DFT results

body-centered cubic Ag
functional: PBEsol
volume per atom: 16.8 Å³/atom
measured: Ag (Fm-3m): volume = 17.06 Å³/atom (diffraction)

orthorhombic Hf3O8W (Pmmm), under biaxial strain of +1% in the (001) plane
functional: CHGNet 0.3.0 (machine-learned potential)
volume per atom: 11.1 Å³/atom